DFT results

rock-salt AlN, +2% equibiaxial strain in (111), other strain components zero by PBE -> E(ε) − E(0) 14.06 meV per atom, avg. in-plane stress (+ = tension) 12.81 GPa
LaYRu6Si4 (Pmmm), -2% (010) biaxial strain by PBEsol -> density of states within about 0.4 eV of the Fermi energy 0.710 states/eV per atom, E(ε) − E(0) 13.96 meV per atom, avg. in-plane stress (+ = tension) -7.158 GPa
AuCuSn8 (C222), +1.6% uniaxial strain along [010] by PBE -> lattice parameter a 6.512 angstrom, unit-cell parameter b 12.02 angstrom, cell length c 6.533 angstrom, crystal density 7.862 g/cm^3, ⟨dNN⟩ 2.825 angstrom, minimum first-shell distance around Sn 2.814 angstrom
WMoN2 (P-3m1) by revPBE (remark: doubtful: it includes the strain energy of another functional's geometry) -> E_f -0.33 eV/atom
CrH2 (Fm-3m) by SevenNet-l3i5 (machine-learned potential) (remark: not the ground state) -> average volume per atom 5.8 Å3/atom
Sr4ScNbO8 (C2/m) by PBE -> mean distance d_avg of the 6 nearest atoms from the Sc site 2.091 angstrom
HfZr2NbSi4 (Pmm2) by PBEsol -> crystal density 6.935 g/cm^3, ⟨dNN⟩ 2.673 angstrom, lattice parameter a 3.781 angstrom, unit-cell parameter b 7.567 angstrom, cell length c 4.738 angstrom, mean distance d_avg of the 12 nearest atoms from the Nb site 2.904 angstrom
Sc5AlN6 (P-6m2) by PBEsol (remark: without LO-TO splitting) -> ω_max(Γ) 769 1/cm
Zr2Al (I4/mcm), on the lattice of Zr2Fe by PBEsol -> density of states within about 0.2 eV of the Fermi energy 0.953 states/eV per atom
ordered ReS0.5Se1.5 (P3m1) by r2SCAN -> density of states within about 0.2 eV of the Fermi energy 0.716 states/eV per atom
GaAl2SbAs2 (I-4m2), at 6 GPa by PBE -> lowest optical-branch frequency at the BZ center (negative for an imaginary mode) 57.12 1/cm
SnSi3C4 (P3m1), +3% biaxial strain in the (0001) plane, other dimensions held by PBE0 -> calculated band gap 2.91 eV
CdZnAl4O8 (Cm), +3.38% shear strain between [010] and [100] by r²SCAN+D3(BJ) -> calculated Eg (direct) 2.533 eV
alpha-Ga2O3 (R-3c), -2% axial strain in the [0001] direction by PBEsol -> lattice parameter a 5.030 angstrom, cell length c 13.19 angstrom, crystal density 6.463 g/cm^3, ⟨dNN⟩ 1.928 angstrom, minimum first-shell distance around Ga 1.928 angstrom, maximum first-shell bond length around gallium 2.075 angstrom [observed: unstrained Ga2O3 (α (corundum), R-3c): a = 4.982, c = 13.433 Å; unstrained Ga2O3 (α, R-3c): density = 6.44 g/cm³ (X-ray density)]
ordered ZnSe0.5S0.5 (P-4m2) by PET-MAD-S 1.6+D3(BJ) (machine-learned potential) -> average volume per atom 20.8 Å3/atom
AlB2-type YB2 (P6/mmm), -0.75% axial strain in the [1-100] direction by LDA -> density of states within about 0.2 eV of the Fermi energy 0.332 states/eV per atom, mean Fermi velocity ⟨vF⟩ 6.008 10⁵ m/s, E(ε) − E(0) 0.812 meV per atom, tension-positive uniaxial stress -2.718 GPa
rhombohedral KAsF6 (R-3), -3% axial strain in the [11-20] direction by PBE (remark: without LO-TO splitting) -> ω_max(Γ) 644 1/cm [observed: unstrained KAsF6 (R-3): highest zone-centre phonon = 703 cm⁻¹ (powder, infrared absorption)]
NbTaCSi (R3m), lattice parameters set to ZrTaCSi values by PBE -> ⟨dNN⟩ 2.365 angstrom, mean distance d_avg of the 3 nearest atoms from the Nb site 2.214 angstrom
MoSSe (P-3m1) by optB88-vdW -> E_f -0.86 eV/atom
ordered Ta0.75Nb0.25C (Cmmm) by r2SCAN -> average volume per atom 11.2 Å3/atom
Ba3MnO4F (C2/c) by PBE+U -> maximum spin magnetic moment on a single atom 3.730 μ_B
Na9Sn4 (Cmcm), +3% biaxial strain in the (001) plane by PET-MAD-S 1.6 (machine-learned potential) -> average volume per atom 29.4 Å3/atom [observed: unstrained Na9Sn4 (Cmcm): volume = 28.99 Å³/atom (diffraction)]
CoCl2, 2D form by PBEsol (remark: without LO-TO splitting) -> ω_max(Γ) 265 1/cm
LiBiO2 (R-3m) by SevenNet-l3i5 (machine-learned potential) -> arithmetic mean of the Voigt and Reuss shear moduli 17.58 GPa, E_Hill 48.90 GPa, elastic constant C11 147.5 GPa, elastic constant C12 75.69 GPa, elastic constant C13 37.81 GPa, elastic constant C33 101.5 GPa
ordered PbZr0.5Ti0.5O3 (P4mm) by HSE06 -> calculated Eg (direct) 4.054 eV
LaYAl2O6 (R32), -1% (10-10) biaxial strain by PBEsol (remark: doubtful: the cells may differ in a second way, such as a distortion that only some of them made, so their differences needn't come from the stated change) -> minimum first-shell distance around Y 2.286 angstrom, maximum first-shell bond length around yttrium 2.311 angstrom
BeZnSeTe (P3m1) by PET-MAD-S 1.6 (machine-learned potential) -> lowest optical-branch frequency at the BZ center (negative for an imaginary mode) 66.39 1/cm
Ag6InSn (P4/mmm) by PBE -> E_f -0.02 eV/atom
tetradymite-type Sb2SeTe2, +0.8% (0001) biaxial strain by PBE+D3(BJ) -> lattice parameter a 4.220 angstrom, cell length c 29.07 angstrom, crystal density 6.419 g/cm^3, ⟨dNN⟩ 2.993 angstrom, minimum first-shell distance around Se 3.000 angstrom, maximum first-shell bond length around selenium 3.000 angstrom [observed: unstrained Sb2SeTe2 (rhombohedral tetradymite, R-3m): a = 4.178, c = 29.896 Å (300 K, hexagonal setting, powder XRD)]
ordered LuIn0.5Ga0.5O3 (R3) by PBEsol -> B0 170 GPa
mackinawite (FeS) (P4/nmm) by rVV10 -> crystal density 4.454 g/cm^3, ⟨dNN⟩ 2.183 angstrom, lattice parameter a 3.613 angstrom, cell length c 5.021 angstrom, mean distance d_avg of the 4 nearest atoms from the S site 2.183 angstrom [observed: density = 4.3 g/cm³ (mackinawite, natural mineral, minor Ni, calculated from X-ray cell), a = 3.676, c = 5.032 Å (mackinawite, Fe-rich Fe1+xS, x = 0.01-0.08)]
ordered Si0.5Ge0.375Sn0.125 (R3m) by PBE -> average volume per atom 23.4 Å3/atom